Calculated properties

## intermetallic PtNi2 (P2_1/m), spin polarization neglected
PBE results
volume: 13 Å^3/atom

## Mo2Se3Te (P3m1), uniaxial strain ε = -0.5% along [11-20]
PBE+D3(BJ) results
cell parameter a: 3.329 Å
unit-cell parameter c: 12.98 Å
theoretical density: 7.438 g/cm³
mean nearest-neighbour distance: 2.559 Å
shortest Te–neighbor distance in the first coordination shell: 2.701 Å
maximum first-shell bond length around tellurium: 2.704 Å

## palladium cobalt nickel oxide PdCo2NiO4 (P2/m), biaxially strained by -0.75% in the (100) plane
CHGNet 0.3.0 (machine-learned potential) results
volume: 10 Å^3/atom

## gallium(III) phosphide (GaP), biaxially strained by -1% in the (110) plane
GLLB-SC results
hole effective mass mh* harmonically averaged over directions: 0.246 m_e
measured: unstrained GaP (zincblende, F-43m): hole mass 0.5 m_e (300 K)

## lithium monoarsenide (LiAs) (P4/mmm)
PET-OMAD-S (machine-learned potential) results
volume: 16 Å^3/atom
measured: LiAs (P21/c): volume 18.01 Å³/atom (diffraction)

## zirconium molybdenum nitride ZrMoN2 (P-3m1), uniaxial strain ε = +2% along [1-100]
LDA results
density of electronic states g(E) within roughly 0.2 eV on either side of the Fermi level: 0.335 states/eV per atom
average band velocity magnitude at EF: 3.421 10⁵ m/s
strain energy Es: 5.254 meV/atom
σ (uniaxial, tension positive): 7.869 GPa

## magnesium germanium nitride (MgGeN2) (P3m1), uniaxial strain ε = +1.6% along [0001]
PBE results
remark: doubtful
shortest Ge–neighbor distance in the first coordination shell: 1.791 Å
maximum first-shell bond length around germanium: 1.791 Å

## magnesium tin nitride (MgSnN2) (P3m1)
PBE results
volume: 14 Å^3/atom

## cubic silver tantalate, biaxially strained by -1% in the (001) plane
PBE results
CBM effective mass: 0.33 m_e

## niobium vanadium nitride Nb2VN3 (C2/m)
PET-MAD-S 1.6 (machine-learned potential) results
E_form: -1.2 eV per atom

## Pb4C3Ge (P-43m)
LDA results
remark: without LO-TO splitting
ω_max(Γ): 472 1/cm

## intermetallic LiMg2Ag (Fm-3m)
MACE-MPA-0 (machine-learned potential) results
incompressibility: 41 GPa

## strontium titanium ruthenium oxide Sr2TiRuO6 (P4/mmm), 3 GPa
HSE06 results
largest on-site spin moment: 1.433 μB

## intermetallic SrCaZn4Bi4 (P2/m)
SevenNet-l3i5 (machine-learned potential) results
E_form: -0.3 eV per atom

## CoO2, sheet, +1.6% uniaxial strain in its plane, at right angles to a shortest lattice vector
PET-OMat-S (machine-learned potential) results
strain energy Es: 2.372 meV/atom
σ2D (uniaxial, tensile positive): 1.980 N/m

## AlBN2 (P-6m2), 0.5 GPa
PBE+D3(BJ) results
cell parameter a: 2.867 Å
theoretical density: 2.284 g/cm³
mean nearest-neighbour distance: 1.655 Å
shortest Al–neighbor distance in the first coordination shell: 1.655 Å
maximum first-shell bond length around aluminum: 1.655 Å
relative volume change: -2.014 %